Q: What does GGA-PBEsol give for Ba4Hf3O10 (I4/mmm) (-3% uniaxial strain along [001], other dimensions held) (remark: doubtful)?
A: The mh* (harmonic average over directions) is 1.927 m₀.

Task: estimate the r2SCAN meta-GGA result for Mg3Cd2HgTe6 (Cm) (-3% uniaxial strain along [100]).
Answer: mh* (harmonic average over directions) 0.333 m₀, strain energy 3.775 meV/atom and σ_uniaxial (tensile > 0) -1.115 GPa

In the lab, NiSeO3 (Pnma) shows an ordered moment of 2.11 μB (for Ni, 2.3 K, neutron powder diffraction).
Task: estimate the r2SCAN meta-GGA result for NiSeO3 (Pnma) (remark: not the ground state).
Answer: mh* (harmonic average over directions) 1.892 m₀ and largest atomic spin magnetic moment 1.704 μ_B

Q: What does r2SCAN meta-GGA give for BeP2 (P21/c) (-0.5% biaxial strain in the (010) plane)?
A: The mh* (harmonic average over directions) is 0.423 m₀, the strain energy is 0.558 meV/atom and the mean in-plane normal stress in the tension-positive convention is -1.036 GPa.